Calculated properties

- Mg5ZnO6 (#123), at a pressure of 3 GPa: HSE06+BSE n at 589 nm including e–h interaction 1.899
- MgCdS2 (R3m), -1.5% biaxial strain in the (0001) plane: HSE06+BSE n at 589 nm including e–h interaction 2.468
- MgInAlO4 (#160), +2% strain along [0001], no Poisson relaxation: HSE06+BSE n at 589 nm including e–h interaction 1.909
- Be2PN3 (#36): G0W0+BSE n at 589 nm including e–h interaction 2.126
- wurtzite MgTe (P63mc): HSE06+BSE n at 589 nm including e–h interaction 2.768
- NaLuO2 (#160): HSE06+BSE n at 589 nm including e–h interaction 1.986
- Sr5MgO6 (#12), +1% (100) biaxial strain: HSE06+BSE n at 589 nm including e–h interaction 2.016
- BaO2 (#12), at the lattice parameters of SrO2: HSE06+BSE n at 589 nm including e–h interaction 1.957 [expt.: unstrained BaO2 (I4/mmm): refractive index = 1.85 (at 589 nm, greatest principal value)]
- SiC (#156), under uniaxial strain of +3% in the [11-20] direction: HSE06+BSE n at 589 nm including e–h interaction 2.723 [expt.: unstrained SiC (hexagonal (moissanite), P63mc): refractive index = 2.65 (single crystal)]
- YScO3 (#74): G0W0+BSE n at 589 nm including e–h interaction 2.080
- Ca2MgO3 (#71): HSE06+BSE n at 589 nm including e–h interaction 1.972
- La2HfZrO7 (#8), at a pressure of 5 GPa: HSE06+BSE n at 589 nm including e–h interaction 2.296
- ordered Ga0.125Al0.875N (#65): HSE06+BSE n at 589 nm including e–h interaction 2.357
- ordered Ga0.25Al0.75N (#38), +2% strain along [100], no Poisson relaxation: G0W0+BSE n at 589 nm including e–h interaction 2.262
- BiGaO3 (#8), -1% (001) biaxial strain: HSE06+BSE n at 589 nm including e–h interaction 2.408
- FrCdCl3 (#221), under +2.25% shear between [110] and [001]: HSE06+BSE n at 589 nm including e–h interaction 2.021
- tetragonal ZrO2: HSE06+BSE n at 589 nm including e–h interaction 2.310 [expt.: ZrO2 (tetragonal, P42/nmc): refractive index = 2.05 (film, visible region, approximate)]
- BeS (P42/mnm), +1% uniaxial strain along [001], other dimensions held: HSE06+BSE n at 589 nm including e–h interaction 2.382
- MgAl2O4 spinel (Fd-3m), +2% uniaxial strain along [110], other dimensions held: HSE06+BSE n at 589 nm including e–h interaction 1.784 [expt.: unstrained MgAl2O4 (spinel, Fd-3m): refractive index = 1.71 (single crystal, at 589 nm, refractometer)]
- zinc-blende MgSe (F-43m), -1.2% biaxial strain in the (111) plane: HSE06+BSE n at 589 nm including e–h interaction 2.443 [expt.: unstrained MgSe (phase not stated): refractive index = 2.42 (at 589 nm)]
- Rb2MgSiSe4 (#121): HSE06+BSE n at 589 nm including e–h interaction 2.380
- cubic diamond (C), under uniaxial strain of -2.4% in the [111] direction: HSE06+BSE n at 589 nm including e–h interaction 2.496 [expt.: unstrained C (diamond, Fd-3m): refractive index = 2.42 (average index)]
- CaCdAl8O14 (#5), under uniaxial strain of +1.5% in the [010] direction: HSE06+BSE n at 589 nm including e–h interaction 1.757
- MgO (Fm-3m), +1% uniaxial strain along [001]: G0W0+BSE n at 589 nm including e–h interaction 1.752 [expt.: unstrained MgO (Fm-3m): refractive index = 1.74 (at 589 nm)]
- ordered Cs0.5Li0.5I (#129), under uniaxial strain of +3% in the [001] direction: G0W0+BSE n at 589 nm including e–h interaction 1.861
- SrMg3O4 (#65), at the lattice parameters of CaMg3O4: HSE06+BSE n at 589 nm including e–h interaction 1.873
- Rb3ClI2 (Immm): HSE06+BSE n at 589 nm including e–h interaction 1.841
- alpha-Ga2O3 (R-3c), -3.6% biaxial strain in the (10-10) plane: HSE06+BSE n at 589 nm including e–h interaction 2.059 [expt.: Ga2O3 (R-3c): refractive index = 2.01 (film, 269 nm, at 633 nm, spectroscopic ellipsometry)]
- CaZrGeO5 (#15), +1.6% (001) biaxial strain: HSE06+BSE n at 589 nm including e–h interaction 2.007
- Ge3N4 (#220): HSE06+BSE n at 589 nm including e–h interaction 2.312 [expt.: Ge3N4 (Fd-3m): refractive index = 2.4 (Brillouin scattering combined with laser ultrasonics)]
- Be3Zn3S5Se (P3m1), -1% biaxial strain in the (0001) plane: HSE06+BSE n at 589 nm including e–h interaction 2.518
- LuScNb2O8 (#119), at the lattice parameters of LuScV2O8: HSE06+BSE n at 589 nm including e–h interaction 2.165